Calculated properties

Lu6IrO12 (space group R-3) by HSE06 => energy of formation -3.0 eV per atom
Zr2Sn (space group No. 62), (0 0 1) surface plane, d_slab = 13.7 Å by r2SCAN => surface energy 1.8 J/m²
LaNiGe (space group No. 129), (1 0 0) surface plane, d_slab = 6.3 Å by PBEsol => density of states within about 0.2 eV of the Fermi level 1.026 states/eV per atom
BaPdIn (space group No. 189), (10-10) surface plane, d_slab = 6.7 Å by HSE06 => calculated band gap 0.0 eV
La3Pt7Ag2 (space group No. 12), Cd incorporated on the Ag sublattice, 1/6 substitution by PBEsol (remark: doubtful: the average over energy may be far from the value at the Fermi level itself, and can even change the other way) => density of states within about 0.4 eV of the Fermi level 0.551 states/eV per atom
Sc6Ru5Co (space group No. 71), (0 0 1) surface plane, d_slab = 6.7 Å by vdW-DF-cx (remark: doubtful: it includes the strain energy of another functional's geometry) => surface energy 2.4 J/m²
VMoF6 (space group No. 148), (10-10) surface plane, d_slab = 7.4 Å by r2SCAN => surface energy 1.0 J/m²
In14Ga2GeP15 (space group No. 1) by PBEsol => calculated widest gap near the Fermi level 0.262 eV, calculated gap between filled and empty levels 0.000 eV
SbGaS2Te (space group No. 9) by PBEsol => energy of formation -0.4 eV per atom
La8Ge5Sb (space group No. 82), neutral Ge vacancy defect (site 2 of 2), 28-site supercell, all Δμ = 0 relative to the elemental phases by PBEsol => defect formation energy 2.6 eV
AuSnAs (space group No. 5), (1 0 0) surface plane, d_slab = 16.7 Å by MACE-MPA-0 (machine-learned potential) => surface energy 0.3 J/m²
Mg4La2PtPd (space group No. 38), Ba incorporated on the La sublattice (next to 10 Mg and 3 Pd), 1/6 substitution by OFR2 => density of states within about 0.4 eV of the Fermi level 0.580 states/eV per atom
NbMo3 (space group No. 123), neutral Mo vacancy defect (next to 8 Mo), calculated in a cell of 32 atoms by r2SCAN => density of states within about 0.4 eV of the Fermi level 0.656 states/eV per atom
MgZr5In6 (space group No. 2), neutral interstitial In, 24-site supercell, all Δμ = 0 relative to the elemental phases by r2SCAN => defect formation energy 2.2 eV
Zr7P4 (space group P-1), Se substituting for P (site 4 of 4), 1 in 16 by PBEsol => substitution energy 0.5 eV
Ta2WMo (space group Fm-3m), neutral W-on-Mo antisite, 32-atom cell, from the pure elements by PBEsol => defect formation energy 0.2 eV
ScCoC2 (space group P4/nmm), (100) surface, 8.3 Å film by r2SCAN => density of states within about 0.2 eV of the Fermi level 0.287 states/eV per atom
zirconium triselenide (ZrSe3) (space group No. 11) by r2SCAN+D3(BJ) => lattice constant a 5.431 Å, lattice constant b 3.760 Å, lattice constant c 9.473 Å [measured: a = 5.411, b = 3.749, c = 9.44 Å (on the paper's own axes)]
KLa2MnO5 (space group Immm) by HSE06 => volume 15 Å³ per atom
rhombohedral BaBiO3 (space group R-3), Zn substituting for Bi (site 2 of 2), 1 in 6 by PBEsol => calculated widest gap near the Fermi level 0.474 eV, calculated gap between filled and empty levels 0.000 eV
YB (space group No. 166), neutral Y vacancy defect, calculated in a cell of 28 atoms by PBEsol => density of states within about 0.4 eV of the Fermi level 0.682 states/eV per atom
CoPt (space group I41/amd), (110) surface, 9.2 Å film by PBEsol => mean distance to the nearest neighbour 2.544 Å, distance between the film's outermost nuclei 7.761 Å, shortest distance between two atoms 2.511 Å
YCuBC (space group P4/nmm), (100) surface, 5.3 Å film by r2SCAN+rVV10 (remark: doubtful: it includes the strain energy of another functional's geometry) => surface energy 2.3 J/m²
CoPtNi3Al3 (space group Pm), neutral Al-on-Ni antisite (site 2 of 3), 24-atom cell by HSE06 => density of states within about 0.4 eV of the Fermi level 0.304 states/eV per atom
InGaO3 II, Na incorporated on the In sublattice, 1/6 substitution by r2SCAN => substitution energy 4.7 eV
KRhTe2 (space group No. 164), (10-10) surface plane, d_slab = 10.6 Å by r2SCAN => mean distance to the nearest neighbour 2.827 Å, distance between the film's outermost nuclei 9.059 Å, shortest distance between two atoms 2.555 Å
Ba4Pd4LiAg3Zn4 (space group R3m) by r2SCAN => energy of formation -0.4 eV per atom
Zr3ZnIn2 (space group No. 123), Ag incorporated on the In sublattice, 1/18 substitution by HSE06 => density of states within about 0.4 eV of the Fermi level 0.609 states/eV per atom
NiAu5 (space group No. 12), (1 0 0) surface plane, d_slab = 17.5 Å by PET-OMat-S (machine-learned potential) => surface energy 0.8 J/m²
Mg3Zn5S5Se3 (space group No. 156), I incorporated on the Se sublattice (site 3 of 3), 1/12 substitution by r2SCAN => lattice constant a 3.983 Å, lattice constant c 25.93 Å, mean distance from the doped site to its 4 nearest neighbours 2.789 Å, change in volume per atom 1.614 %
RbLiCdS2 (space group No. 12) by r2SCAN+D3(BJ)-ATM => mean electron mass 0.29 electron masses
Hf4RhCu (space group No. 123), neutral Cu vacancy defect, calculated in a cell of 24 atoms by HSE06 => density of states within about 0.4 eV of the Fermi level 0.538 states/eV per atom